First-principles data

MACE-MPA-0 (machine-learned potential) run on tetragonal intermetallic Fe3Co2Pd7 (space group P-4m2) finished: formation enthalpy = -0.05 eV/atom
LAK run on Pb2ZrSnSe6 (space group Cm) finished: hole effective mass (harmonic mean over directions) = 1.065 mₑ
MACE-MPA-0 (machine-learned potential) run on monoclinic Ta3PtSi4 (tantalum platinum silicide) (space group Pm), +2% (001) biaxial strain (remark: doubtful: it relaxed to a cell whose proportions differ from the given one's by over 8%) finished: ΔE vs. the undeformed cell = 4.882 meV per atom, mean in-plane stress (negative in compression) = 2.441 GPa
DFT (PBEsol) run on cubic Ba2ZnTeO6 (space group Fm-3m) finished: K_0 = 130 GPa; vs experiment: Ba2ZnTeO6 (12-layer polytype, R-3m): bulk modulus 108 GPa (powder, synchrotron X-ray diffraction in a diamond anvil cell with neon)
DFT (PBEsol) run on tetragonal BaCaTi2O6 (barium calcium titanium oxide) (space group P4/mmm), [110] axis strained uniaxially by -1% finished: electron effective mass m* = 0.56 mₑ
DFT (PBEsol) run on NiAs-type MoN, [11-20] axis strained uniaxially by +3% finished: cell length c = 5.604 Å, ρ = 9.179 g/cm³, mean nearest-neighbour distance = 2.161 Å, minimum distance from N to its nearest neighbors = 2.161 Å, distance from nitrogen to the furthest atom in its first coordination sphere = 2.171 Å, average Poisson strain = -0.724 %; vs experiment: unstrained MoN (hexagonal): density 9.2 g/cm³ (298 K)
LAK run on ZrTiSnSe6 (zirconium titanium tin selenide), free-standing 2D crystal, +2.4% in-plane biaxial strain finished: electron affinity χ = 5.42 eV
DFT (PBEsol) run on tetragonal LaScO3 (lanthanum scandium oxide) (space group I4/mcm) finished: volume per atom = 12.9 Å3/atom; vs experiment: LaScO3 (Pnma): volume 13.31 Å³/atom (diffraction)
DFT (PBE) run on rhombohedral AuSbTe2 (space group R-3m) finished: formation enthalpy = -0.06 eV/atom
LAK run on monoclinic Li4InVO6 (lithium indium vanadium oxide) (space group Cm) (remark: doubtful) finished: electron effective mass m* = 5.05 mₑ
DFT (PBE) run on Co2Al5 (space group P63/mmc), +2.4% biaxial strain in the (0001) plane, other dimensions held finished: N(E) within ~0.4 eV of E_F = 0.304 states/eV per atom
LAK run on TaWS4 (space group P-6m2), on the lattice of TaWSe4 finished: N(E) within ~0.2 eV of E_F = 0.398 states/eV per atom